Simulation summary

formula  space group  system  method  remark  result  experimental value
YSe  No. 221  -  PBEsol  without LO-TO splitting  maximum zone-center phonon frequency (no LO-TO splitting) 142 1/cm  -
Sr2FeCuO4  No. 12  at 4.5 GPa  HSE06  -  cell volume per atom 14.3 A^3/atom  -
NaNbO3  No. 221  at 4 GPa  r²SCAN+D3(BJ)  doubtful  average electron effective mass 0.41 m_0  -
MgAl2Nb6C3  No. 9  -  r²SCAN+D3(BJ)  -  electronic DOS in a window of about ±0.4 eV centered on the Fermi energy 0.354 states/eV per atom; energy relative to the Cm ordering with 67% unlike pairs 0.054 meV per atom  -
Ta3Ru2CN4  No. 156  -  PBEsol  -  lowest zone-center optical phonon frequency (negative if imaginary) -165.2 1/cm  -
Ti3Ru4Ni2Al3  No. 156  -  PBEsol  -  cell volume per atom 13.2 A^3/atom  -
NiCu2In3  P3m1  -  r2SCAN  -  cell volume per atom 18.6 A^3/atom  -
Cs2K2Zn4Sb3P  Cm  +2.4% uniaxial strain along [001], other dimensions held  HSE06  -  theoretical energy band gap 0.62 eV  -
BaFeCoP2  F222  -  HSE06  doubtful: it includes the strain energy of another functional's geometry  energy relative to the I-4m2 ordering 1.708 meV per atom  -
MgHfTiO5  Cmc21  +1.6% biaxial strain in the (001) plane  r2SCAN  -  harmonic mean of the directional hole effective masses 1.041 m_0; energy difference ΔE with respect to the unstrained lattice 6.772 meV per atom; mean biaxial stress (tension positive) 5.709 GPa  -
bilayer nickelate La3Ni2O6  -  biaxially strained by +1.2% in the (001) plane  PBEsol  -  cell volume per atom 13.6 A^3/atom  unstrained La3Ni2O6 (I4/mmm): volume 13.83 Å³/atom (298 K, diffraction)
Pd7Sn  Fm-3m  -  LDA  doubtful: it includes the strain energy of another functional's geometry  ΔH_f -0.26 eV/atom  -
MgTaVO6  No. 8  -  HSE06  -  theoretical lowest direct band-gap energy E_dir 4.035 eV  -
Rh2Pd3  No. 166  under uniaxial strain of +1.6% in the [1-100] direction  r2SCAN  -  cell volume per atom 14.6 A^3/atom  -
BaHfP2  No. 166  -  rev-vdW-DF2  -  cell volume per atom 24.6 A^3/atom  -
C16H11BrO  No. 14  at 2 GPa  r²SCAN+D3(BJ)  -  theoretical energy band gap 1.89 eV  -
Cr6GaGe  Pm-3  +1.2% biaxial strain in the (001) plane  PBEsol  -  electronic DOS in a window of about ±0.2 eV centered on the Fermi energy 0.773 states/eV per atom; energy difference ΔE with respect to the unstrained lattice 4.690 meV per atom; mean biaxial stress (tension positive) 5.844 GPa  -
RbReO3Cl  P21/m  -  TM  -  electronic DOS in a window of about ±0.4 eV centered on the Fermi energy 0.245 states/eV per atom; spin polarization ratio near the Fermi energy -25.26 %; largest local spin magnetic moment μ_spin 0.369 μ_B  -
AlTeS  No. 14  [010]–[001] shear strain: +3%  PET-OMat-S (machine-learned potential)  -  energy difference ΔE with respect to the unstrained lattice 4.539 meV per atom; shearing stress 2.007 GPa  -
VO  No. 189  -  r2SCAN  -  calculated density 5.702 g cm⁻³; average distance from each atom to its closest neighbor 1.952 Å; avg. 1NN shell distance (V site) 2.040 Å  VO (Fm-3m): density 5.758 g/cm³
NbW3S7Te  No. 156  -  SCAN+rVV10  -  ΔH_f -0.84 eV/atom  -
Fe2PtAgNi4  No. 123  -  r2SCAN  without LO-TO splitting  maximum zone-center phonon frequency (no LO-TO splitting) 256 1/cm  -
Sc2InO  No. 166  -  HSE06  -  theoretical energy band gap 0.00 eV  -
TiTaCu5Pt  No. 25  biaxially strained by -3.6% in the (001) plane  r2SCAN  -  largest Ta–ligand distance in the first coordination shell 2.801 Å; out-of-plane strain normal to (001) 4.221 %  -
Fe8Rh3Pt2Ni3  No. 38  -  r2SCAN  doubtful: it relaxed to a cell whose proportions differ from the given one's by over 8%  net spin moment 1.93 Bohr magnetons per atom  -
Li3Ag2Cu  No. 38  biaxially strained by -3% in the (001) plane  r²SCAN+rVV10  -  cell volume per atom 14.5 A^3/atom  -
WGeO4  Pnna  -1% biaxial strain in the (001) plane  r2SCAN  -  harmonic mean of the directional hole effective masses 3.277 m_0; energy difference ΔE with respect to the unstrained lattice 1.835 meV per atom; mean biaxial stress (tension positive) -1.989 GPa  -
ordered Zr0.5Ti0.5O2  No. 12  -  r2SCAN  -  lattice parameter a 10.93 Å; length of lattice vector b 3.938 Å; c-axis lattice parameter 7.739 Å; calculated density 4.324 g cm⁻³; average distance from each atom to its closest neighbor 1.954 Å; cell angle beta (conventional cell) 110.5 °  Zr0.5Ti0.5O2 (orthorhombic, Pbcn): density 5.15 g/cm³ (theoretical density from unit cell)
Fr2KInCl6  No. 225  -  SCAN  -  cell volume per atom 32.9 A^3/atom  -
Co4Cu3  I4/mmm  -  PET-OMat-S (machine-learned potential)  without LO-TO splitting  maximum zone-center phonon frequency (no LO-TO splitting) 276 1/cm  -
Cu3Ga2  No. 164  -  r2SCAN  -  cell volume per atom 14.0 A^3/atom  -
Ca2BO3F  No. 167  -  HSE06  -  incompressibility 56 GPa  -